{"formula": "chalcopyrite zinc germanium arsenide", "xc": "r2SCAN", "unit cell dimension a [Å]": 5.682, "lattice parameter c [Å]": 11.18, "expt.": "a = 5.672, c = 11.153 Å (chalcopyrite, 298 K)"}
{"formula": "magnesium zinc oxide (Mg7ZnO8)", "sg": "Cm, monoclinic", "xc": "HSE06", "unit cell dimension a [Å]": 21.09, "lattice constant b [Å]": 3.280, "lattice parameter c [Å]": 5.674}
{"formula": "Sr-Mg-Zn compound SrMg6Zn4", "sg": "P-6m2, hexagonal", "case": "Pb at the Mg position (Pb(Mg)) (12-fold site), 1 out of 18", "xc": "r2SCAN", "unit cell dimension a [Å]": 7.770, "lattice parameter c [Å]": 4.508, "doped-site bond distance d_avg, averaged over the 12 nearest neighbours [Å]": 3.176, "change in average atomic volume [%]": 0.907}
{"formula": "barium yttrium copper sulfide (BaYCuS3)", "sg": "Cmcm, orthorhombic", "case": "Zn at the Cu position (Zn(Cu)), 1 out of 6", "xc": "r2SCAN", "unit cell dimension a [Å]": 4.011, "lattice constant b [Å]": 13.56, "lattice parameter c [Å]": 10.27, "doped-site bond distance d_avg, averaged over the 4 nearest neighbours [Å]": 2.342, "change in average atomic volume [%]": 0.517}
{"formula": "In2AsSb", "sg": "Pm", "case": "Si substituting for Sb (site 3 of 3), 1 in 6", "xc": "r2SCAN", "unit cell dimension a [Å]": 6.281, "lattice constant b [Å]": 4.432, "lattice parameter c [Å]": 13.37, "doped-site bond distance d_avg, averaged over the 4 nearest neighbours [Å]": 2.578, "change in average atomic volume [%]": -2.315}
{"formula": "GaAl2P2As", "sg": "Imm2, orthorhombic", "case": "Sn at the Al position (Sn(Al)) (next to 2 As and 2 P), 1 out of 10", "xc": "r2SCAN", "unit cell dimension a [Å]": 3.934, "lattice constant b [Å]": 3.921, "lattice parameter c [Å]": 16.71, "doped-site bond distance d_avg, averaged over the 4 nearest neighbours [Å]": 2.569, "change in average atomic volume [%]": 1.415}
{"formula": "MoRhP", "sg": "Pnma", "xc": "r2SCAN", "unit cell dimension a [Å]": 5.948, "lattice constant b [Å]": 3.918, "lattice parameter c [Å]": 6.978}
{"formula": "Hf-Mn-Co compound Hf2MnCo3", "sg": "P6_3/mmc, hexagonal", "case": "Ti at the Hf position (Ti(Hf)), 1 out of 12", "xc": "PBEsol", "remark": "not the ground state", "unit cell dimension a [Å]": 4.820, "lattice parameter c [Å]": 7.739, "doped-site bond distance d_avg, averaged over the 16 nearest neighbours [Å]": 2.816, "change in average atomic volume [%]": -0.791}
{"formula": "YPtGa4", "sg": "P21/m", "xc": "r2SCAN", "unit cell dimension a [Å]": 4.238, "lattice constant b [Å]": 6.697, "lattice parameter c [Å]": 7.956}
{"formula": "hexagonal GaInO3", "sg": "P6_3/mmc, hexagonal", "case": "Gd at the In position (Gd(In)), 1 out of 6", "xc": "PBEsol", "unit cell dimension a [Å]": 3.359, "lattice parameter c [Å]": 11.99, "doped-site bond distance d_avg, averaged over the 6 nearest neighbours [Å]": 2.306, "change in average atomic volume [%]": 1.488}
{"formula": "hexagonal tantalum diboride", "xc": "r2SCAN", "unit cell dimension a [Å]": 3.087, "lattice parameter c [Å]": 3.312, "expt.": "a = 3.088, c = 3.226 Å (hexagonal)"}
{"formula": "Ga2Al2NP3", "sg": "Pm", "case": "Cd substituting for Al (site 1 of 4), 1 in 8", "xc": "r2SCAN", "unit cell dimension a [Å]": 7.430, "lattice constant b [Å]": 3.676, "lattice parameter c [Å]": 10.46, "doped-site bond distance d_avg, averaged over the 4 nearest neighbours [Å]": 2.458, "change in average atomic volume [%]": 0.927}
{"formula": "V-Pd-Zn compound VPd2Zn", "sg": "P4/mmm, tetragonal", "xc": "r2SCAN", "unit cell dimension a [Å]": 2.745, "lattice parameter c [Å]": 7.379}
{"formula": "ZnCd2SeTe2", "sg": "P3m1, trigonal", "case": "I at the Te position (I(Te)) (site 3 of 4), 1 out of 16", "xc": "r2SCAN", "unit cell dimension a [Å]": 4.435, "lattice parameter c [Å]": 21.98, "doped-site bond distance d_avg, averaged over the 4 nearest neighbours [Å]": 3.036, "change in average atomic volume [%]": 1.139}
{"formula": "Ag-Cu-Al compound Ag2Cu2Al3", "sg": "R3m, rhombohedral", "xc": "r2SCAN", "unit cell dimension a [Å]": 2.834, "lattice parameter c [Å]": 45.07}
{"formula": "XA-type GaCoMn2", "case": "Al at the Co position (Al(Co)), 1 out of 8", "xc": "PBEsol", "remark": "doubtful", "unit cell dimension a [Å]": 5.687, "doped-site bond distance d_avg, averaged over the 8 nearest neighbours [Å]": 2.523, "change in average atomic volume [%]": 1.270}
{"formula": "W-Mo-Ni compound WMoNi2", "sg": "P4/mmm, tetragonal", "case": "Fe at the W position (Fe(W)), 1 out of 8", "xc": "r2SCAN", "unit cell dimension a [Å]": 3.706, "lattice parameter c [Å]": 3.756, "doped-site bond distance d_avg, averaged over the 12 nearest neighbours [Å]": 2.614, "change in average atomic volume [%]": -0.738}
{"formula": "La2Ir3PdSi4", "sg": "P-4m2", "xc": "r2SCAN", "unit cell dimension a [Å]": 4.241, "lattice parameter c [Å]": 9.923}
{"formula": "CsK4CuO2Se", "sg": "P4/mmm", "case": "Zn substituting for Cu, 1 in 4", "xc": "r2SCAN", "unit cell dimension a [Å]": 5.322, "lattice parameter c [Å]": 9.362, "doped-site bond distance d_avg, averaged over the 2 nearest neighbours [Å]": 1.763, "change in average atomic volume [%]": 1.261}
{"formula": "Sb3Se4", "sg": "R-3m, rhombohedral", "case": "Br at the Se position (Br(Se)) (3-fold site), 1 out of 16", "xc": "r2SCAN+D3(BJ)", "unit cell dimension a [Å]": 4.236, "lattice parameter c [Å]": 37.12, "doped-site bond distance d_avg, averaged over the 3 nearest neighbours [Å]": 3.081, "change in average atomic volume [%]": 1.351}
{"formula": "BiAl2SbO8", "sg": "Cmmm, orthorhombic", "case": "Ga at the Al position (Ga(Al)), 1 out of 4", "xc": "r2SCAN", "unit cell dimension a [Å]": 6.399, "lattice constant b [Å]": 6.523, "lattice parameter c [Å]": 6.221, "doped-site bond distance d_avg, averaged over the 6 nearest neighbours [Å]": 1.987, "change in average atomic volume [%]": 1.434}
{"formula": "indium tungstate", "sg": "Pbcn, orthorhombic", "xc": "HSE06", "unit cell dimension a [Å]": 13.60, "lattice constant b [Å]": 9.720, "lattice parameter c [Å]": 9.817, "volumetric mass density [g cm⁻³]": 4.981, "average nearest-neighbor distance ⟨dNN⟩ [Å]": 1.805, "smallest interatomic separation [Å]": 1.760, "expt.": "a = 13.382, b = 9.614, c = 9.713 Å (diffraction, on the paper's own axes)"}
{"formula": "gallium aluminum nitride (GaAlN2)", "sg": "P3m1, trigonal", "xc": "r2SCAN", "unit cell dimension a [Å]": 3.146, "lattice parameter c [Å]": 20.36}
{"formula": "Mo2WS3Se3", "sg": "P3m1, trigonal", "case": "vanadium at the Mo position (next to 3 S and 3 Se), 1 out of 8", "xc": "r2SCAN+D3(BJ)", "unit cell dimension a [Å]": 3.240, "lattice parameter c [Å]": 18.78, "doped-site bond distance d_avg, averaged over the 6 nearest neighbours [Å]": 2.409, "change in average atomic volume [%]": -0.902}
{"formula": "titanium gallium carbide (Ti6Ga2C)", "sg": "P-62m, hexagonal", "case": "Nb at the Ti position (Nb(Ti)) (14-fold site), 1 out of 18", "xc": "r2SCAN", "unit cell dimension a [Å]": 6.940, "lattice parameter c [Å]": 3.196, "doped-site bond distance d_avg, averaged over the 2 nearest neighbours [Å]": 2.318, "change in average atomic volume [%]": 0.474}
{"formula": "Ti-Ru-Ni-Al compound Ti2Ru3Ni2Al3", "sg": "P4mm, tetragonal", "xc": "r2SCAN", "unit cell dimension a [Å]": 3.026, "lattice parameter c [Å]": 14.49, "volumetric mass density [g cm⁻³]": 7.474, "average nearest-neighbor distance ⟨dNN⟩ [Å]": 2.564, "smallest interatomic separation [Å]": 2.533}
{"formula": "titanium tantalum niobium carbide (TiTa2NbC4)", "sg": "P4mm, tetragonal", "xc": "r2SCAN", "unit cell dimension a [Å]": 3.143, "lattice parameter c [Å]": 8.859}
{"formula": "LaAgSeTe", "sg": "R-3m", "case": "Bi substituting for Se, 1 in 8", "xc": "r2SCAN", "unit cell dimension a [Å]": 4.837, "lattice parameter c [Å]": 35.90, "doped-site bond distance d_avg, averaged over the 4 nearest neighbours [Å]": 3.101, "change in average atomic volume [%]": 1.841}
{"formula": "Nb3AsTe3", "sg": "P63/m", "xc": "r2SCAN", "unit cell dimension a [Å]": 10.49, "lattice parameter c [Å]": 3.584}
{"formula": "lithium permanganate", "sg": "Cmcm, orthorhombic", "case": "Na at the Li position (Na(Li)), 1 out of 8", "xc": "r2SCAN", "unit cell dimension a [Å]": 5.499, "lattice constant b [Å]": 8.372, "lattice parameter c [Å]": 6.388, "doped-site bond distance d_avg, averaged over the 6 nearest neighbours [Å]": 2.310, "change in average atomic volume [%]": 3.088}
{"formula": "Ga5InN3As3", "sg": "P3m1, trigonal", "xc": "r2SCAN", "unit cell dimension a [Å]": 3.627, "lattice parameter c [Å]": 18.29}
{"formula": "TaVMo6", "sg": "P4/mmm", "case": "Hf substituting for Ta, 1 in 4", "xc": "r2SCAN", "unit cell dimension a [Å]": 4.455, "lattice parameter c [Å]": 6.307, "doped-site bond distance d_avg, averaged over the 8 nearest neighbours [Å]": 2.771, "change in average atomic volume [%]": 0.483}